Computed values

## rhombohedral RbPd2O3 in #166, 300 K
r²SCAN results
lattice thermal conductivity κ_L of an individual 100 nm crystallite along the a axis: 6.6 W/mK
lattice thermal conductivity κ_L of an individual 100 nm crystallite along the b axis: 6.6 W/mK
grain-interior phonon thermal conductivity parallel to c at 100 nm grain size: 1.5 W/mK

## orthorhombic diindium trisulfide in #44
r²SCAN+rVV10 results
remark: without LO-TO splitting
ω_max(Γ): 360 1/cm
experiment: In2S3 (tetragonal defect spinel, I41/amd): highest zone-centre phonon 367 cm⁻¹ (Raman scattering)

## Zn2GeSiN4 in I-42m, at 300 K
r²SCAN results
median mean free path of heat carriers: 300 nm
median group velocity v_g of the heat carriers: 4.4 km/s
median heat-carrier lifetime: 72 ps

## tetragonal HfZr2Ni4Sb4 in #121
r²SCAN results
electronic part of the relative permittivity (ε_el): 17.8
phonon contribution to the static permittivity: 3.80
refractive index (RI): 4.22
optical birefringence: 0.028
reflectivity below the band gap: 0.381
electronic polarisability: 44.6 Å³ per formula unit

## trigonal ErAgP2Se6 in #163
r²SCAN and r²SCAN+rVV10 results
static dielectric constant: 11.3

## orthorhombic NbRuP in #62
HSE06 with spin–orbit coupling results
electrical conductivity per relaxation time σ/τ of the undoped material at 300 K: 81 ×10¹⁸ per Ω m s
electrical conductivity per relaxation time σ/τ of the undoped material at 600 K: 82 ×10¹⁸ per Ω m s
electrical conductivity per relaxation time σ/τ of the undoped material at 900 K: 84 ×10¹⁸ per Ω m s

## Pb2(SeO4)F2 in C2/c
r²SCAN results
maximum phonon frequency: 900 1/cm
highest LO phonon frequency at Γ: 900 1/cm
DOS-weighted average phonon frequency ω_av: 283 1/cm
equivalent Debye temperature for the first phonon frequency moment: 543 K
largest gap in the phonon spectrum: 330 1/cm
zero-point energy: 52.6 meV/atom

## monoclinic CaBiO3 in #14
r²SCAN results
remark: has imaginary modes
electronic part of the relative permittivity (ε_el): 6.32
refractive index (RI): 2.51
optical birefringence: 0.145
reflectivity below the band gap: 0.185
electronic polarisability: 11.0 Å³ per formula unit
highest polar longitudinal optical phonon frequency: 582 1/cm

## cubic Ba2RuH6 in #225
HSE06 results
electronic part of the relative permittivity (ε_el): 3.98
refractive index (RI): 2.00
optical birefringence: 0.000
reflectivity below the band gap: 0.110
electronic polarisability: 15.4 Å³ per formula unit

## cubic LiNi2Sn in #225
r²SCAN results
maximum phonon energy: 50 meV

## In3AsO7 in C2221
r²SCAN results
ΔH_f: -1.69 eV/atom

## cubic La3Au3Sb4 in #220
r²SCAN+rVV10 results
maximum phonon frequency: 156 1/cm
DOS-weighted average phonon frequency ω_av: 102 1/cm
equivalent Debye temperature for the first phonon frequency moment: 195 K
largest gap in the phonon spectrum: 10 1/cm
zero-point energy: 18.9 meV/atom
mass-specific isochoric heat capacity at 298 K: 0.163 J/(g K)

## monoclinic CaNiRuO6 in #5, 600 K
r²SCAN+U results
frequency at which the normalised accumulated lattice thermal conductivity reaches 50%: 71 1/cm
frequency at which the normalised accumulated lattice thermal conductivity reaches 90%: 182 1/cm

## trigonal EuCuTeO6 in #163
r²SCAN results
root-mean-square displacement of Eu along one axis at 0 K: 0.033 Å
root-mean-square displacement of Cu along one axis at 0 K: 0.036 Å
root-mean-square displacement of Te along one axis at 0 K: 0.029 Å
root-mean-square displacement of O along one axis at 0 K: 0.056 Å

## Ho2Be2SiO7 in P-421m
r²SCAN results
maximum longitudinal piezoelectric stress coefficient: 0.57 C m⁻²
longitudinal d_max: 3.1 pC/N
highest piezoelectric d constant for shear deformation: 6.5 pC/N
absolute value of the hydrostatic piezoelectric charge coefficient: 0.0 pC/N
maximum longitudinal piezoelectric voltage coefficient: 32.3 mV m/N
largest squared electromechanical coupling coefficient for thickness vibration: 1.1 %

## monoclinic Ca2RhHfO6 in #14
r²SCAN results
vibrational free energy at 50 K: 61 meV/atom
vibrational free energy at 100 K: 59 meV/atom
vibrational free energy at 200 K: 50 meV/atom
vibrational free energy at 298 K: 33 meV/atom
vibrational free energy at 600 K: -56 meV/atom
vibrational free energy at 1000 K: -231 meV/atom

## orthorhombic CaYRh2Zn in #44, 300 K
r²SCAN results
median mean free path of heat carriers: 19 nm
median group velocity v_g of the heat carriers: 2.1 km/s
median heat-carrier lifetime: 7.8 ps

## monoclinic iron(IV) fluoride in #14, 300 K
r²SCAN+U+rVV10 results
50% quantile of the κ_L-weighted phonon frequency distribution for a 100 nm grain size: 73 1/cm
90% quantile of the κ_L-weighted phonon frequency distribution for a 100 nm grain size: 383 1/cm

## hexagonal Tb3CuSiS7 in #173
r²SCAN results
maximum phonon frequency: 574 1/cm
highest LO phonon frequency at Γ: 574 1/cm
DOS-weighted average phonon frequency ω_av: 221 1/cm
equivalent Debye temperature for the first phonon frequency moment: 424 K
largest gap in the phonon spectrum: 96 1/cm
zero-point energy: 41.1 meV/atom

## monoclinic lithium tetrahydridoberyllate in #14, n-type carriers
r²SCAN with spin–orbit coupling results
Seebeck coefficient S at T = 300 K and doping concentration 1e+18 cm⁻³: -452 μV K⁻¹
Seebeck coefficient S at T = 300 K and doping concentration 1e+19 cm⁻³: -259 μV K⁻¹
Seebeck coefficient S at T = 300 K and doping concentration 1e+20 cm⁻³: -100 μV K⁻¹
Seebeck coefficient S at T = 300 K and doping concentration 1e+21 cm⁻³: -25 μV K⁻¹

## orthorhombic zirconium diarsenide in #62
HSE06 with spin–orbit coupling results
σ_a/τ (undoped, 300 K): 89 ×10¹⁸ per Ω m s
σ_a/τ (undoped, 600 K): 90 ×10¹⁸ per Ω m s
σ_a/τ (undoped, 900 K): 92 ×10¹⁸ per Ω m s
b-axis electrical conductivity per relaxation time σ/τ of the undoped material at 300 K: 75 ×10¹⁸ per Ω m s
b-axis electrical conductivity per relaxation time σ/τ of the undoped material at 600 K: 81 ×10¹⁸ per Ω m s
b-axis electrical conductivity per relaxation time σ/τ of the undoped material at 900 K: 90 ×10¹⁸ per Ω m s

## tetragonal YNi4As2 in #136
r²SCAN results
r.m.s. amplitude of thermal vibration of Y along the c-axis at T = 298 K: 0.069 Å
298 K rms displacement ⟨u_⊥c²⟩^(1/2) of yttrium atoms: 0.071 Å
r.m.s. amplitude of thermal vibration of Ni along the c-axis at T = 298 K: 0.077 Å
298 K rms displacement ⟨u_⊥c²⟩^(1/2) of nickel atoms: 0.081 Å
r.m.s. amplitude of thermal vibration of As along the c-axis at T = 298 K: 0.063 Å
298 K rms displacement ⟨u_⊥c²⟩^(1/2) of arsenic atoms: 0.072 Å

## trigonal SrGeWO6 in #149, 300 K
r²SCAN results
50% quantile of the κ_L-weighted phonon frequency distribution for a 100 nm grain size: 64 1/cm
90% quantile of the κ_L-weighted phonon frequency distribution for a 100 nm grain size: 161 1/cm

## orthorhombic InP4N7 in #31, p-type transport
HSE06 with spin–orbit coupling results
Seebeck coefficient S at T = 900 K and doping concentration 1e+18 cm⁻³: 774 μV K⁻¹
Seebeck coefficient S at T = 900 K and doping concentration 1e+19 cm⁻³: 575 μV K⁻¹
Seebeck coefficient S at T = 900 K and doping concentration 1e+20 cm⁻³: 377 μV K⁻¹
Seebeck coefficient S at T = 900 K and doping concentration 1e+21 cm⁻³: 182 μV K⁻¹

## Ag2CdGeTe2Se2 in C2, electrons
HSE06 with spin–orbit coupling results
Seebeck coefficient S at T = 900 K and doping concentration 1e+18 cm⁻³: -342 μV K⁻¹
Seebeck coefficient S at T = 900 K and doping concentration 1e+19 cm⁻³: -196 μV K⁻¹
Seebeck coefficient S at T = 900 K and doping concentration 1e+20 cm⁻³: -116 μV K⁻¹

## triclinic MnIn2F6 in #2, 300 K
r²SCAN+U results
κ_L,a: 1.5 W/mK
lattice thermal conductivity along [010]: 1.9 W/mK
c-axis lattice thermal conductivity: 2.0 W/mK

## GeSi in Pmma, at 300 K
r²SCAN results
lattice thermal conductivity κ_L of an individual 100 nm crystallite along the a axis: 26 W/mK
lattice thermal conductivity κ_L of an individual 100 nm crystallite along the b axis: 19 W/mK
grain-interior phonon thermal conductivity parallel to c at 100 nm grain size: 15 W/mK

## Sn3SeS3 in P21/m, electrons
r²SCAN with spin–orbit coupling results
remark: The undoped crystal's own electrons and holes change the coefficient by 10 μV/K or more up to 10¹⁹ per cm³ at 300 K, up to 10²⁰ at 600 K and up to 10²⁰ at 900 K, and the second set's often at heavier doping and lower temperature too. Those values, of which some even have their sign reversed, hang on the overlap, and on giving electrons and holes the same relaxation time. r2SCAN can close a real gap. HSE06 gives these bands a gap of 0.20 eV
Seebeck coefficient S at T = 900 K and doping concentration 1e+18 cm⁻³: -12 μV K⁻¹
Seebeck coefficient S at T = 900 K and doping concentration 1e+19 cm⁻³: -19 μV K⁻¹
Seebeck coefficient S at T = 900 K and doping concentration 1e+20 cm⁻³: -88 μV K⁻¹
Seebeck coefficient S at T = 900 K and doping concentration 1e+21 cm⁻³: -118 μV K⁻¹

## monoclinic Ag2Al2Te3Se in #5
r²SCAN and r²SCAN+rVV10 results
remark: signs depend on the cell's orientation
electrooptic constant r43: -2.85 pm/V
electrooptic constant r32: -2.84 pm/V
electrooptic constant r63: -2.28 pm/V
electrooptic constant r12: 2.19 pm/V
electrooptic constant r52: -2.11 pm/V
electrooptic constant r61: 2.00 pm/V

## orthorhombic Cu3InO6 in #65
r²SCAN results
vibrational free energy at 50 K: 68 meV/atom
vibrational free energy at 100 K: 67 meV/atom
vibrational free energy at 200 K: 59 meV/atom
vibrational free energy at 298 K: 44 meV/atom
vibrational free energy at 600 K: -38 meV/atom
vibrational free energy at 1000 K: -201 meV/atom

## rock-salt ScN in Fm-3m
r²SCAN results
⟨ε_static⟩: 40.2
average polar optical phonon energy ħω_po: 84 meV
average phonon energy ⟨ħω⟩: 49 meV
experiment: ScN (Fm-3m): static permittivity 29.5 (film, spectroscopic ellipsometry)

## GdAl in Pbcm
GGA-PBEsol results
current-weighted average electron MFP ⟨ℓ⟩ at 300 K: 2.6 nm
spin polarisation of the current towards the majority spin: -10 %